First-principles data

rev-vdW-DF2 gives rocksalt RbI a cell length a of 7.319 Å. As measured, it has a = 7.341 Å (rock-salt).
revPBE+D3 gives zincblende BeTe a cell length a of 5.544 Å. Experiment gives BeTe (F-43m) a = 5.627 Å (zincblende).
rVV10 gives InBiBa2S5 (Cmc2_1, No. 36) a cell length a of 4.221 Å, a lattice constant b of 18.546 Å and a c lattice constant of 12.871 Å. Experiment gives it a = 4.253, b = 18.252, c = 12.685 Å (293 K, diffraction, on the paper's own axes).
r2SCAN+D3 predicts that β-brass (CuZn) (Pm-3m) has a cell length a of 2.896 Å. Experimentally, CuZn (Pm-3m) has a = 2.94 Å (β-brass, CsCl type, 298 K).
GGA-PBE gives inverse perovskite BaLiF3 a cell length a of 4.036 Å. Experiment gives BaLiF3 (Pm-3m) a = 4 Å (perovskite).
rev-vdW-DF2 predicts that spinel Cr2HgS4 has a cell length a of 10.269 Å. When it is measured, a = 10.235 Å (spinel).
PBE+U predicts that Li2MoO4 (R-3) has a cell length a of 14.522 Å and a c lattice constant of 9.677 Å. When it is measured, a = 14.318, c = 9.576 Å (150 K, diffraction).
PBE0 predicts that Ga2EuSe4 (Fddd, No. 70) has a cell length a of 12.821 Å, a lattice constant b of 21.492 Å and a c lattice constant of 21.881 Å. Measurements on it find a = 12.736, b = 21.336, c = 21.579 Å (diffraction, on the paper's own axes).
r2SCANh predicts that hydrophilite (CaCl2) has a cell length a of 6.249 Å, a lattice constant b of 6.491 Å and a c lattice constant of 4.155 Å. As measured, it has a = 6.261, b = 6.429, c = 4.167 Å (298 K, X-ray powder diffraction, on the paper's own axes).
rev-vdW-DF2 predicts that Ni3Sn-type Al3La has a cell length a of 6.670 Å and a c lattice constant of 4.598 Å. As measured, it has a = 6.667, c = 4.616 Å (Ni3Sn type, X-ray powder diffraction).
optB86b-vdW gives L12 FeNi3 (Pm-3m) a cell length a of 3.514 Å. As measured, it has a = 3.555 Å (L1_2).
PBE0 gives CuCsS6 (P-1, No. 2) a cell length a of 7.513 Å, a lattice constant b of 11.234 Å, a c lattice constant of 11.330 Å, an α of 75.24 degrees, a β of 84.11 degrees and a γ of 77.98 degrees.
r2SCAN-L gives AlNbNi2 (Fm-3m, No. 225) a cell length a of 5.967 Å. Measurements on it find a = 5.97 Å.
GGA-PBEsol predicts that gamma-CuBr (F-43m) has a cell length a of 5.588 Å. When it is measured, a = 5.696 Å (γ, zinc blende, 298 K).
LAK gives TbScO3 (Pnma) a cell length a of 5.761 Å, a lattice constant b of 7.985 Å and a c lattice constant of 5.481 Å. In experiments on it, a = 5.729, b = 7.917, c = 5.465 Å (diffraction, on the paper's own axes).
GGA-PBEsol predicts that MnP-type PtGe (Pnma) has a cell length a of 5.735 Å, a lattice constant b of 3.710 Å and a c lattice constant of 6.086 Å. When PtGe (Pnma) is measured, a = 5.719, b = 3.697, c = 6.084 Å (diffraction, on the paper's own axes).